Simulation summary

At the r²SCAN level, δ-titanium(III) nitride (+2.4% biaxial strain parallel to (111)) shows a resistivity times mean free path, ρλ (in the basal plane) of 6.345 10⁻¹⁶ Ω m², a resistivity times mean free path, ρλ (along c) of 5.890 10⁻¹⁶ Ω m², an energy relative to the unstrained cell of 19.48 meV/atom and a mean in-plane stress, positive in tension of 13.33 GPa.
At the r²SCAN level, zinc telluride (ZnTe) [P6₄22] (-2.4% biaxial strain parallel to (112̄0)) shows a lowest optical phonon at the zone centre (negative if imaginary) of 50.39 cm⁻¹.
According to PBEsol, ordered MoGe₀.₅Si₁.₅ [P4/mmm] has an elastic constant C33 of 482.9 GPa, an elastic constant C44 of 193.3 GPa, a Poisson's ratio (Hill average) of 0.169, a longitudinal speed of sound in a polycrystal of 7.948 km/s, a transverse speed of sound in a polycrystal of 5.017 km/s and an elastic Debye temperature of 687.7 K.
According to r²SCAN, ordered Mg₀.₄Zn₀.₆Te [I4̄m2] has a volume of 31 Å³ per atom.
At the HSE06 level, CsK2RbAu2P2 [Pm] shows a volume of 31 Å³ per atom.
At the GW (G0W0@r²SCAN) level, RbCrF₆ [R3̄] (-1.2% biaxial strain parallel to (0001)) shows a calculated band gap of 3.2 eV.
At the r²SCAN+rVV10+SOC level, BaSi₆N₈O [Imm2] (-2.4% biaxial strain parallel to (001)) shows an energy relative to the unstrained cell of 19.71 meV/atom and a mean in-plane stress, positive in tension of -11.39 GPa.
According to r²SCAN, In4AlPSb4 [R3m] has a lattice constant a of 4.485 Å, a lattice constant c of 55.25 Å, a density of 5.197 g/cm³ and a mean distance to the nearest neighbour of 2.720 Å.
At the HSE06 level, ordered SrAuP₀.₅Sb₀.₅ [Amm2] shows a calculated band gap of 0.0 eV.
According to rVV10, ordered In₀.₂₅Ga₀.₇₅Te₀.₅Se₀.₅ [R3m] has a shear modulus (Hill average) of 15.62 GPa, a Young's modulus (Hill average) of 39.52 GPa, an elastic constant C11 of 66.57 GPa, an elastic constant C12 of 19.67 GPa, an elastic constant C13 of 13.98 GPa and an elastic constant C33 of 36.31 GPa.
At the HSE06+D3(BJ) level, TaMoS₃Se [P3m1] shows a volume of 18 Å³ per atom.
At the PBEsol level, trizirconium tetranitride (Zr₃N₄) [R3̄m] shows a lowest optical phonon at the zone centre (negative if imaginary) of 89.03 cm⁻¹, a mean lattice thermal conductivity at 300 K of 8.440 W/(m K), a lattice thermal conductivity across the c axis at 300 K of 9.035 W/(m K), a lattice thermal conductivity along the c axis at 300 K of 7.249 W/(m K) and a mean lattice thermal conductivity at 300 K with a single isotope of each element of 8.540 W/(m K).
According to PBEsol, CaLa₂ZrO₆ [R3] (remark: without LO-TO splitting) has a top optical phonon of 640 cm⁻¹.
At the r²SCAN level, Cd₂MgHg₂ZnS₆ [Cm] shows an energy of formation of -0.8 eV per atom.
At the MACE-MPA-0 (machine-learned potential) level, TiNbMoSi₆ [P2] shows a volume of 14 Å³ per atom.
According to MACE-MPA-0 (machine-learned potential), Ba2AuO2Cl [R-3m] has a bulk modulus of 38 GPa.
According to HISS, MnAl [P4/mmm] (at 15 GPa) (remark: doubtful: the cells may differ in a second way, such as a distortion that only some of them made, so their differences needn't come from the stated change) has a density of states within about 0.2 eV of the Fermi level of 0.258 states/eV per atom.
According to PBEsol, calcium metastannate (CaSnO₃) [C2/m] has a volume of 14 Å³ per atom. Measurements on CaSnO3 (Pm-3m) find a volume of 10.97 Å³/atom (diffraction).
According to r²SCAN, SrLaAgIn [F4̄3m] has a volume of 30 Å³ per atom.
At the r²SCAN+D3(BJ) level, C₂HgN₂Te₂ [P2₁/c] (remark: doubtful: it relaxed to a cell whose proportions differ from the given one's by over 8%) shows a hole mass (harmonic mean over directions) of 0.912 m_e.
At the r²SCAN level, ordered BaS₀.₅Se₀.₅ [R3̄m] (remark: without LO-TO splitting) shows a top optical phonon of 190 cm⁻¹.
At the GLLB-SC level, Br₂ICl [C2/m] (-3% biaxial strain parallel to (001)) shows a calculated smallest direct gap of 2.368 eV.
At the r²SCAN level, ordered Sn₀.₂₅Ge₀.₇₅S₀.₅Se₀.₅ [R3m] (remark: doubtful: it relaxed to a cell whose proportions differ from the given one's by over 8%) shows a lowest optical phonon at the zone centre (negative if imaginary) of 40.34 cm⁻¹.
According to PBEsol, rhombohedral LaFeO3 [R-3c] (-3% uniaxial strain along [0001]) has a calculated band gap of 0.0 eV.
According to r²SCAN, SrAcGaO₄ [I4mm] (remark: doubtful) has a hole mass (harmonic mean over directions) of 1.948 m_e.
At the LDA+U level, BaTiAs₂O₈ [P3̄m1] shows a calculated smallest direct gap of 2.568 eV.
At the PET-OMat-S (machine-learned potential) level, ordered AgCuAl₂.₅In₁.₅ [Fmm2] shows an energy of formation of 0.0 eV per atom.
At the TM level, PbCd₂SSe₂ [P3̄m1] shows a volume of 24 Å³ per atom.
At the mBEEF level, Rb5AgO2Te [P4/mmm] shows a volume of 35 Å³ per atom.
At the r²SCAN+rVV10 level, Hg5SeTe4 [R3m] shows a volume of 34 Å³ per atom.
At the HSE06 level, Ge₃SeTe₂ [P3m1] (+1.2% biaxial strain parallel to (0001)) shows a lattice constant a of 4.147 Å, a lattice constant c of 10.60 Å, a density of 5.808 g/cm³, a mean distance to the nearest neighbour of 2.774 Å, a shortest distance from Se to its first shell of neighbours of 2.692 Å and a longest distance from Se to its first shell of neighbours of 3.146 Å.
At the MACE-MPA-0 (machine-learned potential) level, Y₃Zr [Pm3̄m] shows a volume of 30 Å³ per atom.